Simulation summary

Mg2In2Se5 (space group P1) | r²SCAN+rVV10 | formation energy: -1.00 eV/atom
triclinic NaVWO6 (space group #2) | HSE | calculated least direct gap: 4.44 eV
monoclinic LaNbO4 | DD-r²SCANH with spin-orbit coupling | excess of the least direct gap over the band gap by DD-r2SCANH: 0.08 eV
rhombohedral Y2PF2 (space group #166) | r²SCAN+rVV10 | formation energy: -2.92 eV/atom
Ra2FeRuO6 (space group P63mc) | r²SCAN+U | calculated band gap: 1.28 eV
trigonal TlCo2ScSe4 (space group #164) | r²SCAN | gain of the lowest order found, collinear or not, over the try's own: 0.0 meV per magnetic atom | gain of a non-collinear order with the crystal held: 0.0 meV per magnetic atom | gain of a non-collinear order over the lowest collinear one: 0.0 meV per magnetic atom | gain of a non-coplanar order over the lowest flat or collinear one: 0.0 meV per magnetic atom | lead of the lowest order, collinear or not, over parallel spins: 102 meV per magnetic atom | magnetisation with spins free to turn: 0.00 T
trigonal CsKFe4O7 (space group #149) | HSE | volume: 12.9 Å³/atom
beta-Pu2O3 | r²SCAN | volume: 14.9 Å³/atom [experiment: volume 15.21 Å³/atom (diffraction)]
tetragonal NaMgP (space group #129) | DD-r²SCANH | calculated band gap: 3.06 eV
tetragonal BiOCl (space group #129) | HSE | calculated least direct gap: 4.07 eV [experiment: smallest direct gap 3.5 eV (298 K, optical absorption)]
Ca2SeCl2 (space group P-3m1) | r²SCAN+rVV10 | volume: 26.6 Å³/atom
MoPt3 (space group Pm-3m) | GGA-PBE | volume: 15.7 Å³/atom
Sr4Ag2C6Se5 (space group R32) | r²SCAN+rVV10 | bulk modulus: 68 GPa
RbSbTe2 (space group R-3m) | r²SCAN | electronic permittivity by r2SCAN: 11.42
trigonal Li2ZrN2 (space group #164) | HSE | calculated least direct gap: 3.53 eV
orthorhombic NiMnVO4 (space group #74) | r²SCAN | calculated least direct gap: 0.44 eV
Cr3B4 (space group Immm) | r²SCAN | calculated band gap: 0.00 eV [experiment: band gap 0 eV (metallic, no gap)]
rhombohedral AlCrO3 (space group #148), double counting: following, kelvin: 300 | PBEsol+DMFT at 300 K, paramagnetic | paramagnet's gap by DMFT: 2.8 eV | paramagnet's largest lasting local moment along one axis by DMFT: 2.9 μB | largest instantaneous local moment along one axis by DMFT: 3.06 μB
triclinic Cs5MnOS3 (space group #2) | GGA-PBE | largest atomic moment: 2.78 μB | magnetisation: 0.00 T | lead of parallel spins over the best other order: -1.7 meV per magnetic atom
TiNI (space group Pmmn) | GGA-PBE | magnetic moment: 0.00 μB/atom
cubic LiMnPdSn (space group #216) | GGA-PBE | largest atomic moment: 3.87 μB | magnetisation: 0.73 T | size of the spin polarisation at Fermi level: 58 % | lead of parallel spins over the best other order: 114 meV per magnetic atom
cubic perovskite CsHgCl3 | r²SCAN | magnetic moment: 0.00 μB/atom
tetragonal SrAu2O2 (space group #141) | HSE | calculated band gap: 2.23 eV
rhombohedral SrBi2Te4 (space group #166) | r²SCAN+rVV10 | volume: 35.8 Å³/atom